Computed values

Formula, Space group, Case, Functional, Remark, Result, expt.
TiZrSnSe6, R3, fixed HfZrSnSe6 cell, rVV10, -, lowest q = 0 optical phonon frequency ν_opt (minus sign if imaginary) 29.57 1/cm, -
FeSi-type RuGe, -, [001] axis strained uniaxially by -1%, r2SCAN0, doubtful, theoretical smallest direct gap 1.427 eV, "unstrained RuGe (B20 cubic, P213): band gap = 0.15 eV (ceramic, electrical resistivity)"
SnGe, P3m1, -0.75% biaxial strain in the (11-20) plane, r²SCAN, -, lowest q = 0 optical phonon frequency ν_opt (minus sign if imaginary) 36.26 1/cm, -
SrMgCd5, I-4m2, -, PBEsol, -, lowest q = 0 optical phonon frequency ν_opt (minus sign if imaginary) 56.61 1/cm; phonon-limited in-plane resistivity ρ_ab at 300 K 13.49 uOhm cm; c-axis resistivity due to electron-phonon scattering at 300 K 10.95 uOhm cm; electron-phonon coupling constant λ 0.284; electronic MFP λ_e (T = 300 K) 14.65 nm, -